Simulation summary

* BiNaS<sub>2</sub>(010) (Fdd2, #43), d<sub>slab</sub> = 11.6 Å: DFT-PBE electron affinity χ 3.95 eV
* Ga2Al2AsP3 (Pm): DFT-PBEsol ΔE<sub>f</sub> -0.45 eV atom⁻¹
* VSn4S10 (C2/m): PET-OMat-S+D3(BJ) (machine-learned potential) bulk modulus B<sub>0</sub> 36 GPa
* EuAg4Sb2 (R-3m, no. 166): DFT-PBE lattice constant a 4.753 Å, unit cell dimension c 24.64 Å; vs experiment: a = 4.724 Å (single crystal, single-crystal X-ray diffraction)
* Al<sub>2</sub>GaInZn<sub>2</sub>O<sub>8</sub> (C2/m, #12): DFT-PBEsol ΔE<sub>f</sub> -2.20 eV atom⁻¹
* ZnScInO<sub>4</sub>(11-20) (R3m, #160), d<sub>slab</sub> = 8.5 Å: DFT-PBE theoretical band-gap energy 1.98 eV
* B<sub>3</sub>NP<sub>2</sub>(100) (Imm2, #44), d<sub>slab</sub> = 9.0 Å: PET-OMat-S (machine-learned potential) specific surface energy 1.10 J/m^2
* WCo2Ni2Si7 (R3m): DFT-r2SCAN average DOS within approximately ±0.4 eV of the Fermi level 0.304 states/eV per atom
* RuPt (P-6m2): DFT-r2SCAN lattice constant a 2.754 Å, unit cell dimension c 4.406 Å
* CsKH<sub>6</sub>SnO<sub>6</sub> (R3, #146): DFT-PBE VRH shear modulus G 6.45 GPa, modulus of elasticity (Hill average) 17.86 GPa, Γ-point frequency of the computational cell's topmost phonon branch 3456 cm-1, energy of mixing ΔE<sub>mix</sub> (reference states: K<sub>2</sub>H<sub>6</sub>SnO<sub>6</sub> and Cs<sub>2</sub>H<sub>6</sub>SnO<sub>6</sub>, both in space group R-3) 10.82 meV atom⁻¹, Poisson's ratio (Voigt–Reuss–Hill average) 0.385, isotropic aggregate V<sub>P</sub> 3.120 km s⁻¹
* TiSe(001) (Pnma, #62), d<sub>slab</sub> = 9.4 Å: DFT-PBE average DOS within approximately ±0.2 eV of the Fermi level 1.162 states/eV per atom
* Pt<sub>3</sub>NaB (P6/mmm, #191), V<sub>B</sub><sup>0</sup> defect, supercell size: 30 atoms: DFT-r2SCAN average outward displacement of the defect's nearest neighbors -0.040 Å, maximum displacement of a host atom from its unrelaxed position 0.117 Å
* HfSi<sub>5</sub>N<sub>8</sub> (I-4, #82), Li<sub>i</sub><sup>0</sup> defect, supercell size: 28 atoms: DFT-r2SCAN theoretical max. energy gap near E<sub>F</sub> 3.248 eV, theoretical ε(lowest unoccupied) − ε(highest occupied) 0.000 eV
* Ge<sub>3</sub>N<sub>4</sub>, slab model of the (0001) surface, ~8 Å thick, outermost N replaced by P: DFT-PBE mean nearest-neighbour distance 1.840 Å, out-of-plane distance between the outermost atoms 8.661 Å, separation between a replacement atom and the closest atom in the rest of the thin film 2.362 Å
* ZrHfS<sub>2</sub>Se<sub>2</sub> (Cm, #8), 2D sheet, 1L: HSE06@PBE electron affinity χ 4.76 eV
* MoNb<sub>3</sub>Ta<sub>4</sub>C<sub>6</sub> (Pm, #6): DFT-r2SCAN V/N 12.2 A^3/atom
* Al<sub>3</sub>GaCdZnO<sub>8</sub> (R3m, #160), F<sub>i</sub><sup>0</sup> defect, supercell size: 28 atoms: DFT-r2SCAN theoretical max. energy gap near E<sub>F</sub> 1.847 eV, theoretical ε(lowest unoccupied) − ε(highest occupied) 1.455 eV
* orthorhombic AgF<sub>2</sub>: rev-vdW-DF2 V/N 14.0 A^3/atom; vs experiment: volume 13.80 Å³/atom (diffraction)
* Bi<sub>2</sub>MnCa(100) (P4/nmm, #129), d<sub>slab</sub> = 9.0 Å: DFT-r2SCAN (remark: not the ground state) average DOS within approximately ±0.2 eV of the Fermi level 0.593 states/eV per atom, spin polarisation of the electronic states near the Fermi level 6.96 %, largest on-site spin moment 3.695 μB
* MoTaS<sub>4</sub> (P-6m2, #187): DFT-PBE average DOS within approximately ±0.4 eV of the Fermi level 0.329 states/eV per atom
* Al<sub>5</sub>BN<sub>4</sub>P<sub>2</sub> (P3m1, #156), Se<sub>P</sub> defect (3-fold site), substituted fraction x = 1/8: DFT (LDA) substitution energy E<sub>sub</sub> 1.31 eV
* CuPt-ordered In<sub>0.5</sub>Ga<sub>0.5</sub>As (R3m, #160): DFT-PBE lattice constant a 4.223 Å, unit cell dimension c 20.73 Å, density 5.202 g/cm^3, mean nearest-neighbour distance 2.542 Å, shortest interatomic contact 2.493 Å
* NbTiO<sub>4</sub> (I-4m2, #119): MACE-MPA-0 (machine-learned potential) V/N 12.5 A^3/atom
* Cu<sub>2</sub>ThSi<sub>2</sub> (I4/mmm, #139), Cu<sub>Si</sub><sup>0</sup> defect, pure-element reservoirs, 25-atom supercell: DFT-PBEsol ΔE<sub>f</sub> 0.83 eV
* Zr<sub>3</sub>CN<sub>2</sub>(001) (Immm, #71), d<sub>slab</sub> = 19.5 Å: DFT-PBE work function φ 2.52 eV
* Nb<sub>2</sub>Ta<sub>3</sub>TiC<sub>3</sub> (Cm, #8), V<sub>Ta</sub><sup>0</sup> defect (site 3 of 3), pure-element reservoirs, 27-atom supercell: DFT-PBEsol ΔE<sub>f</sub> 5.15 eV
* CoSi<sub>2</sub>, slab model of the (110) surface, ~9 Å thick, outermost Si replaced by Ti: DFT-PBEsol mean nearest-neighbour distance 2.288 Å, out-of-plane distance between the outermost atoms 7.879 Å, separation between a replacement atom and the closest atom in the rest of the thin film 2.300 Å
* rock-salt EuO(110), d<sub>slab</sub> = 7.0 Å: DFT-r2SCAN magnetization M 3.50 μB/atom
* In2GaAlP4 (Pmm2): GFN1-xTB (tight binding) bulk modulus B<sub>0</sub> 72 GPa
* TaN (P63/mmc), (10-10) surface, 10.0 Å film: vdW-DF-C09 average DOS within approximately ±0.2 eV of the Fermi level 0.386 states/eV per atom
* ordered AlP<sub>0.2</sub>As<sub>0.8</sub> (R3m, #160), V<sub>Al</sub><sup>0</sup> defect (site 5 of 5), supercell size: 30 atoms: PBEsol+D3 (remark: doubtful: the moment doesn't fit the electron count, so bands are partly filled on this k-mesh) theoretical max. energy gap near E<sub>F</sub> 0.899 eV, theoretical ε(lowest unoccupied) − ε(highest occupied) 0.000 eV
* Nb<sub>2</sub>BiTaLi<sub>4</sub>O<sub>12</sub> (R3, #146): DFT-PBEsol V/N 10.7 A^3/atom